First-principles data

compound & symmetry & method & remark & cell volume per atom [Å^3/atom] & observed \\
\hline
Ag8SiS6 & Pna21 & PBEsol & it relaxed far from the starting structure & 19 & volume 19.59 Å³/atom (diffraction) \\
cubic spinel CdIn₂O₄ & - & BLYP & - & 15 & volume 13.75 Å³/atom (diffraction) \\
beta-KBH₄ & - & vdW-DF-cx & - & 12 & volume 12.01 Å³/atom (diffraction) \\
Pd(IO₃)₂ & Pbca & r²SCANh & - & 15 & volume 14.76 Å³/atom (293 K, diffraction) \\
EuF3 & Pnma & r²SCAN & - & 13 & volume 12.74 Å³/atom (diffraction) \\
BaSn₅ & P6/mmm & LAK & - & 32 & - \\
TbFeO3 & Pnma & PBE0 & - & 11 & volume 11.39 Å³/atom (diffraction) \\
ZnSO4·7H2O & P212121 & B3LYP & - & 9 & - \\
K₂CuIn₃Se₆ & C2/c & r²SCAN+rVV10 & - & 29 & volume 28.88 Å³/atom (293 K, diffraction) \\
NaLiHSiB₃O₈ & P2₁/c & AM05 & - & 10 & volume 9.90 Å³/atom (298 K, diffraction) \\
rhombohedral Bi₂Te₃ & R3̄m & r²SCAN-L & - & 37 & volume 33.87 Å³/atom (diffraction) \\
SbAs & R3m & optB88-vdW & - & 27 & SbAs (R-3m): volume 25.35 Å³/atom (diffraction) \\
BiTeI & P3m1 & RPBE & it relaxed far from the starting structure & 53 & - \\
GaF₃ & R3̄c & optB86b-vdW & - & 12 & volume 11.77 Å³/atom (293 K, diffraction) \\
hexagonal MgB₂ & - & LAK & - & 9 & volume 9.68 Å³/atom (diffraction) \\
H3PO4 & P21/c & MS2 & - & 11 & volume 10.06 Å³/atom (295 K, diffraction) \\
Cr2(SO4)3 & R-3 & PBE & - & 13 & volume 12.30 Å³/atom (diffraction) \\
Rh2O3 & R-3c & RPBE & - & 11 & - \\
m-HfO₂ & - & PET-OMat (a learned potential that was trained on PBE), at its own relaxed structure and not DFT's & - & 12 & volume 11.53 Å³/atom (diffraction) \\
cubic RuSe₂ & - & PBEsol & - & 17 & volume 17.42 Å³/atom (diffraction) \\
3R-ZrCl₂ & R3m & PBE0 & - & 25 & volume 21.33 Å³/atom (diffraction) \\
α-KNO₃ & Pnma & r²SCAN0 & - & 15 & volume 15.96 Å³/atom (298 K, diffraction) \\
Sr₂SnSe₅ & P2₁2₁2 & r²SCAN+D4 & - & 27 & volume 26.77 Å³/atom (293 K, diffraction) \\
hexagonal InGaO₃ & P6₃/mmc & HSE06 & - & 11 & volume 11.42 Å³/atom (diffraction) \\